Computed values

At the PET-OMAD-S (machine-learned potential) level, Sc4Pt4BiSb3 in P-43m, cubic shows a bulk modulus K of 113 GPa.
According to GGA-PBEsol, Cu3Ni in Pm-3m, cubic has a bulk modulus K of 188 GPa.
At the PET-MAD-S 1.6 (machine-learned potential) level, Li4PbSb2 in R-3m, rhombohedral shows a bulk modulus K of 33 GPa.
At the PET-OMat-S (machine-learned potential) level, LiNbRhIn in F-43m shows a bulk modulus K of 133 GPa.
At the GGA-PBEsol level, Ca7MgSi4 in P-43m, cubic shows a bulk modulus K of 40 GPa.
According to GGA-PBEsol, Zr4AgCu in I422, tetragonal has a bulk modulus K of 118 GPa.
At the PET-OMat-S (machine-learned potential) level, Ba4PbTe5 in I4/mmm, tetragonal shows a bulk modulus K of 29 GPa.
According to GGA-PBEsol, LiNbRhGa in F-43m, cubic has a bulk modulus K of 168 GPa.
At the GGA-PBEsol level, Cs2MoCl5 in P4/mmm, tetragonal (remark: not the ground state) shows a bulk modulus K of 14 GPa.
At the GGA-PBEsol level, ordered TiPtGe0.5Si0.5 in R3m, rhombohedral shows a bulk modulus K of 174 GPa.
According to PET-OMAD-S (machine-learned potential), HfWSi in Pnma, orthorhombic has a bulk modulus K of 193 GPa.
According to PET-OMAD-S (machine-learned potential), RuAl2 in I4/mmm, tetragonal has a bulk modulus K of 166 GPa.
According to HSE, MgYGaGe2 in P3m1, trigonal has a bulk modulus K of 68 GPa.
According to PET-OMAD-S (machine-learned potential), YAu2 in I4/mmm, tetragonal (at the lattice parameters of HfAu2) has a bulk modulus K of 192 GPa.
At the HSE level, Nb2IrPt5 in I4/mmm shows a bulk modulus K of 291 GPa.
At the PET-OMAD-S (machine-learned potential) level, Ti2AuB2 in Cmmm, orthorhombic shows a bulk modulus K of 187 GPa.
At the SevenNet-0+D3(BJ) (machine-learned potential) level, Ga6N5As in P31m, trigonal shows a bulk modulus K of 113 GPa.
According to HSE, ZnAu2Al in P63/mmc, hexagonal has a bulk modulus K of 120 GPa.
At the PET-MAD-S 1.6+D3(BJ) (machine-learned potential) level, Po3SeS5 in P1, triclinic shows a bulk modulus K of 27 GPa.
According to HSE, Hf2Ti3Ir in R-3m, rhombohedral has a bulk modulus K of 150 GPa.
According to GGA-PBEsol, Fe2Co4NiPtB4 in Amm2, orthorhombic has a bulk modulus K of 269 GPa.
According to DFT-LDA, AuBiOS in Cmme, orthorhombic has a bulk modulus K of 103 GPa.
According to GGA-PBEsol, TiRu7 in Fm-3m, cubic has a bulk modulus K of 309 GPa.
According to GGA-PBEsol, AcRhH6 in R-3m, rhombohedral has a bulk modulus K of 66 GPa.
According to EAM (force field), FeCo4Pd in P3m1 has a bulk modulus K of 168 GPa.
According to GGA-PBEsol, V2Se3 in R-3c (remark: not the ground state; doubtful) has a bulk modulus K of 108 GPa.
According to GGA-PBEsol, KNa4CuO2Se in P4/mmm, tetragonal has a bulk modulus K of 35 GPa.
At the HSE level, Ti4GaSn in P-6m2, hexagonal shows a bulk modulus K of 131 GPa.
According to PET-OMAD-S (machine-learned potential), rock salt KBr in Fm-3m, cubic has a bulk modulus K of 15 GPa. Experimentally, KBr (Fm-3m) has a bulk modulus of 15.2 GPa (295 K, average of room-temperature measurements in Landolt-Börnstein).
At the r²SCAN level, PdB in P-3m1, trigonal shows a bulk modulus K of 187 GPa.
According to MACE-MPA-0 (machine-learned potential), Y2AgGa in P4/mmm, tetragonal has a bulk modulus K of 67 GPa.
At the SevenNet-l3i5 (machine-learned potential) level, Mg3Zr2 in R-3m shows a bulk modulus K of 46 GPa.